Cu3PS4 [Pmn21], -1.5% biaxial strain in the (010) plane by r2SCAN meta-GGA => a 7.113 Å, unit-cell edge length b 6.375 Å, cell length c 5.947 Å, density ρ 4.308 g/cm³, mean nearest-neighbour distance 2.144 Å, min. S–1NN distance 2.071 Å [experiment: Cu3PS4 (Pmn21): a = 7.289, b = 6.334, c = 6.083 Å (single crystal, 296 K, single-crystal XRD, on the paper's own axes)]
1T-Se2Sn, applied [11-20]–[0001] shear of +1.12% by rVV10 (remark: doubtful: it relaxed to a cell whose proportions differ from the given one's by over 8%; without LO-TO splitting) => ω_max(Γ) 221 cm-1
CuBrCl [P21/m], on the lattice of AgBrCl by DFT-LDA (remark: doubtful: it relaxed to a cell whose proportions differ from the given one's by over 8%) => density of states within about 0.2 eV of the Fermi energy 1.258 states/eV per atom, maximum atom-resolved spin moment 0.000 μB
As2CaO8Pt [C2/m], ε_biax = +2% in the (001) plane, all other strains zero by GGA-PBEsol => lowest zone-center optical phonon frequency (negative if imaginary) 75.32 cm-1, mean electronic dielectric constant ε∞ 4.309, long-wavelength refractive index n∞ averaged over polarisation directions 2.076
ordered Si0.5Ge0.3Sn0.2 [R3m], under 1 GPa pressure by HSE06 hybrid DFT (remark: doubtful) => computed Eg^dir 0.261 eV
FeNb2O9Pb3 [P-3m1] by GGA-PBEsol => lowest zone-center optical phonon frequency (negative if imaginary) -78.53 cm-1
CNTi2 [P3m1] by GGA-PBEsol => ρ(300 K) 19.0 uOhm cm
AuSb2Sn [Cmmm], under 0.5 GPa pressure by r2SCAN meta-GGA => average volume per atom 25.6 Å³/atom
AgBrCaSe [R-3m] by r2SCAN+D3(BJ) => harmonic average of the effective mass of holes over crystal directions 0.790 m₀
GeMg4O8Sn [P3m1] by GGA-PBEsol => bulk modulus K 107 GPa
GaVZr [P4/nmm] by r2SCAN meta-GGA => lowest zone-center optical phonon frequency (negative if imaginary) 112.8 cm-1
SrRh2As2 [I4/mmm], +3.6% uniaxial strain along [001] by r2SCAN meta-GGA => a 4.001 Å, cell length c 12.66 Å, density ρ 7.267 g/cm³, mean nearest-neighbour distance 2.625 Å, min. As–1NN distance 2.449 Å, maximum distance from As to its first-shell neighbors 2.449 Å [experiment: unstrained SrRh2As2 (I4/mmm): a = 4.112, c = 11.431 Å (single crystal, single-crystal X-ray diffraction)]
NiRhAl2 [P3m1], on the lattice of NiCuAl2 by OFR2 => computed band-gap energy 0.00 eV
Ge2SiTa3Ti3 [P-62m] by GGA-PBEsol (remark: doubtful) => ρ(300 K) 116.5 uOhm cm
Al2Ga2N3P [Cmm2] by GGA-PBEsol => average volume per atom 13.0 Å³/atom
ordered Sn3.5Ge1.5Pb [P3m1] by r2SCAN meta-GGA => density ρ 6.113 g/cm³, mean nearest-neighbour distance 2.725 Å, a 4.531 Å, cell length c 22.35 Å, average distance from Pb to its 4 nearest neighbors 2.857 Å
CrW3 [Cmmm] by PBEsol+DMFT => long-time d-shell moment in the paramagnet (maximum over sites) 0.241 μB, highest instantaneous on-site magnetic moment of the d electrons 1.963 μB, quasi-particle mass in units of the bare band mass 1.141
BaSrSe2O6 [R-3], +1.5% uniaxial strain along [1-100] by GGA-PBEsol => average volume per atom 17.6 Å³/atom
RuZnZr2 [P4/mmm] by HSE06 hybrid DFT => formation energy -0.55 eV atom⁻¹
Al4GeHfO10 [Amm2] by SevenNet-0+D3(BJ) (machine-learned potential) (remark: without LO-TO splitting) => ω_max(Γ) 871 cm-1
Ag5Ge [C2/m] by r2SCAN+SOC => formation energy 0.09 eV atom⁻¹
Be5CdS5Se [P3m1] by PET-OMAD-S (machine-learned potential) => lowest zone-center optical phonon frequency (negative if imaginary) 42.62 cm-1
GeP4PbZn2 [I-4] by r2SCAN meta-GGA => average volume per atom 21.8 Å³/atom
NiRh2Ta [P4/mmm] by r2SCAN meta-GGA => density of states within about 0.2 eV of the Fermi energy 0.821 states/eV per atom, mean Fermi velocity ⟨vF⟩ 2.785 10⁵ m/s, free-carrier plasma energy averaged over all directions 4.368 eV, in-plane Drude plasma frequency 4.492 eV, Drude ħω_p (c-axis component) 4.109 eV, mean ρ0 × λ over crystal directions 10.09 10⁻¹⁶ Ω m²
La2Cu2GeSn [P-6m2] by vdW-DF => density of states within about 0.2 eV of the Fermi energy 0.470 states/eV per atom
In4S7Sn [P-3m1], lattice parameters set to SnIn4Se7 values by mTASK => computed band-gap energy 0.57 eV
Ag3Ni2 [R-3m] by GGA-PBEsol (remark: without LO-TO splitting) => ω_max(Γ) 242 cm-1
CHf2NTi2 [Cmmm] by HSE06 hybrid DFT => formation energy -1.03 eV atom⁻¹
GeRu2SiY [I4mm], ε_biax = +3% in the (001) plane, all other strains zero by r2SCAN+SOC (remark: doubtful: the average over energy may be far from the value at the Fermi level itself, and can even change the other way) => density of states within about 0.2 eV of the Fermi energy 0.437 states/eV per atom
Mg2PdY3 [P4/mmm] by HSE06 hybrid DFT => average volume per atom 25.5 Å³/atom
Hf4ZnP [I422] by r2SCAN+D3(BJ) => density of states within about 0.2 eV of the Fermi energy 0.743 states/eV per atom
GeO4Zn2 [Imma], lattice parameters set to Zn2ZrO4 values by HISS => lowest zone-center optical phonon frequency (negative if imaginary) -84.89 cm-1